Computed values

At the r²SCAN level, HgTe [P63/mmc] (remark: doubtful) shows a lattice constant a of 4.814 Å and a lattice constant c of 7.271 Å.
According to PBEsol, HfZrTi2O8 [Cmm2] has a lattice constant a of 6.658 Å, a lattice constant b of 6.672 Å, a lattice constant c of 6.174 Å, a density of 5.975 g/cm³ and a mean distance to the nearest neighbour of 1.970 Å.
According to PBE+U, GdPt₉Cd₂ [P4/mbm] has a lattice constant a of 9.039 Å and a lattice constant c of 5.328 Å.
According to PBEsol, monoclinic CoSb₂ (-2.4% uniaxial strain along [100]) has a lattice constant a of 6.284 Å, a lattice constant b of 6.349 Å, a lattice constant c of 6.463 Å, a density of 8.649 g/cm³, a mean distance to the nearest neighbour of 2.495 Å and a shortest distance from Co to its first shell of neighbours of 2.473 Å. Experiment gives CoSb2 (P21/c) a = 6.508, b = 6.388, c = 6.543 Å (powder, on the paper's own axes). Experiment gives unstrained CoSb2 (P21/c) a density of 8.34 g/cm³ (300 K).
At the PBEsol level, In4GaSb5 [R3m] shows a lattice constant a of 4.555 Å, a lattice constant c of 55.81 Å, a density of 5.653 g/cm³ and a mean distance to the nearest neighbour of 2.769 Å.
At the PBE level, Ba2TiSnO6 [P4mm] shows a lattice constant a of 5.773 Å, a lattice constant c of 4.198 Å, a density of 6.377 g/cm³, a mean distance to the nearest neighbour of 2.156 Å, a shortest distance from Ti to its first shell of neighbours of 1.814 Å and a longest distance from Ti to its first shell of neighbours of 1.998 Å.
At the PBEsol level, a 2D sheet of MnBi₂Te₄ shows a lattice constant a of 4.258 Å, a mean distance to the nearest neighbour of 2.957 Å and a height between the outermost atoms of 10.77 Å.
At the PBEsol level, Co₃Pd₄Ni₃ [Cm] shows a lattice constant a of 15.81 Å, a lattice constant b of 2.622 Å, a lattice constant c of 6.089 Å, a density of 10.55 g/cm³, a mean distance to the nearest neighbour of 2.479 Å and a β of the conventional cell of 103.8 °.
At the PBE level, Ni₃CoN [R3m] shows a lattice constant a of 5.350 Å, a lattice constant c of 6.447 Å, a density of 7.764 g/cm³ and a mean distance to the nearest neighbour of 1.740 Å.
At the PBE level, ordered PbZr₀.₅Hf₀.₅O₃ [Cm] shows a lattice constant a of 5.975 Å, a lattice constant b of 5.905 Å, a lattice constant c of 8.407 Å, a density of 8.735 g/cm³, a mean distance to the nearest neighbour of 2.124 Å and a β of the conventional cell of 90.96 °.
According to rVV10, TiSnSe4 [P2/m] has a lattice constant a of 5.985 Å, a lattice constant b of 3.733 Å, a lattice constant c of 6.743 Å, a density of 5.319 g/cm³, a mean distance to the nearest neighbour of 2.637 Å and a β of the conventional cell of 90.33 °.
At the r²SCAN level, ZrNb₅CN₅ [P3m1] (+3% uniaxial strain along [11-20]) shows a lattice constant a of 3.024 Å, a lattice constant c of 16.58 Å, a density of 7.915 g/cm³, a mean distance to the nearest neighbour of 2.193 Å, a shortest distance from Nb to its first shell of neighbours of 2.151 Å and a longest distance from Nb to its first shell of neighbours of 2.308 Å.
According to PBE, ZrGeSi4N8 [Pm] has a lattice constant a of 7.922 Å, a lattice constant b of 3.030 Å, a lattice constant c of 7.957 Å, a density of 3.831 g/cm³, a mean distance to the nearest neighbour of 1.772 Å and a β of the conventional cell of 118.2 °.
At the PBE level, Lu₂MnGa₈ [P4/mmm] shows a lattice constant a of 4.242 Å and a lattice constant c of 11.08 Å.
According to PBE+D3(BJ), 1T-TaSe₂ (-2% biaxial strain in the (0001) plane) has a lattice constant a of 3.371 Å, a lattice constant c of 6.216 Å, a density of 9.196 g/cm³, a mean distance to the nearest neighbour of 2.585 Å, a shortest distance from Ta to its first shell of neighbours of 2.585 Å and a longest distance from Ta to its first shell of neighbours of 2.585 Å. Measurements on unstrained TaSe2 (1T, P-3m1) find a = 3.477, c = 6.263 Å and a density of 8.569 g/cm³.
At the r2SCAN+D3(BJ) level, TeCl₂ [P4₂/mnm] (remark: doubtful) shows a lattice constant a of 7.933 Å.